Calculated properties

Formula; Space group; Case; Method; Theoretical band-gap energy [eV]; expt.
Li8SiGeO8; Amm2; -; HSE; 6.53; -
HfTiN; Pmn2_1; (100) slab, 6.3 Å film; GGA-PBE; 0.00; -
SnGe2S5O; P1; -; GGA-PBEsol; 1.50; -
Hf2TiCN2; I4/mmm; (110) slab, 8.9 Å film; r2SCAN+SOC; 0.00; -
BiSbSe3; R3m; sheet, 1 layer; PBE+D3(BJ); 0.71; -
TaVO5; P21/m; (010) surface, 7.4 Å film; GGA-PBEsol; 1.72; -
ordered Sn0.5Si0.25Ge0.25SeS; -; sheet; LDA; 0.36; -
Co2CrSi; Fm-3m; (110) slab, 6.0 Å film; GGA-PBE; 0.00; -
Mg3Zn2HgO6; C2; -; GGA-PBE; 0.98; -
boron nitride (BN); Fmm2; sheet, 3 layers; HSE06@PBE; 5.08; BN (hexagonal, P63/mmc): band gap 5.9 eV (monolayer, 298 K, approximate value)
aluminum antimonide (AlSb); -; (11-20) film, about 11 Å thick; HSE; 1.70; -
2H-molybdenum ditelluride; P6_3/mmc; sheet, 2 layers; LDA (VWN); 0.94; MoTe2 (P63/mmc): optical gap 1.1 eV (nanostructure, 1 layer, absorption spectrum)
hexagonal close-packed lutetium; -; (11-20) slab, 7.0 Å film; GGA-PBEsol; 0.00; bulk Lu (P63/mmc): band gap 0 eV (a metal, no gap)
InSn3; I4/mmm; -; GGA-PBE; 0.00; -
hexagonal cesium magnesium chloride; -; (11-20) slab, 14.9 Å film; GGA-PBEsol; 4.88; bulk CsMgCl3 (P63/mmc): band gap 8.5 eV
Co3NiGeSi3; Pm; -; GGA-PBE; 0.00; -
WC-type niobium nitride; -; (11-20) slab, 8.8 Å film; rVV10; 0.00; bulk NbN (phase not stated): band gap 0 eV (a metal, no gap)
lead(II) oxide (PbO); -; sheet; WC; 2.52; -
AlTaN2O; Cc; -; B3LYP; 4.62; -
Sc2InN3; P-3m1; (10-10) slab, 8.4 Å film; GGA-PBEsol; 0.26; -
lutetium fluoride (LuF3); P-3m1; (10-10) slab, 16.5 Å film; HSE06@PBE; 9.84; -
In2GaPAs2; P3m1; (11-20) slab, 6.2 Å film; HSE; 0.98; -
magnesium metasilicate (MgSiO3); C2/m; (100) slab, 18.8 Å film; GGA-PBEsol; 4.25; bulk MgSiO3 (enstatite, Pbca): band gap 8.8 eV (300 K, normal-incidence specular reflectance)
rutile titanium dioxide; P4_2/mnm; (110) slab, 13.0 Å film; HSE; 3.63; bulk TiO2 (rutile, P42/mnm): band gap 3.0 eV (direct)
AlTaO4; P2/c; (001) surface, 7.3 Å film; HSE06@PBE; 4.86; -
indium(III) telluride (In2Te3); R-3m; sheet, 3 layers; PBEsol+D3; 0.00; bulk In2Te3 (F-43m): band gap 1.2 eV
MgZnIn4O8; F-43m; -; HSEsol; 3.12; -
zinc-blende tin carbide; F-43m; -; PBE0@PBE; 2.07; -
monoclinic dicopper tin trisulfide; -; (010) slab, 17.1 Å film; HSE; 0.89; -
epsilon-Ti2N; P42/mnm; (100) surface, 5.0 Å film; r²SCAN; 0.00; -
CoTe2; P-3m1; sheet, 1 layer; r²SCAN; 0.00; bulk CoTe2 (Pnnm): band gap 0 eV (a metal, no gap)
ordered Hf0.5Zr0.5SSe; Cm; -; HSE06@PBE; 1.28; -